When NdFe10Si2 [Immm] is calculated with DFT (PBE), the cell length a is 4.721 Å, the b lattice parameter is 8.395 Å and the cell parameter along the c axis is 8.448 Å.

As measured, unstrained Hf5Ga3 (P63/mcm) has a = 7.962, c = 5.677 Å (diffraction). When Hf5Ga3 [P63/mcm] (+1.2% biaxial strain in the (0001) plane) is calculated with r2SCAN meta-GGA, the cell length a is 8.038 Å, the cell parameter along the c axis is 5.635 Å, the crystal density is 11.60 g/cm3, the average nearest-neighbor distance ⟨d_NN⟩ is 2.768 Å, the minimum first-shell distance around Ga is 2.751 Å and the largest Ga–ligand distance in the first coordination shell is 3.315 Å.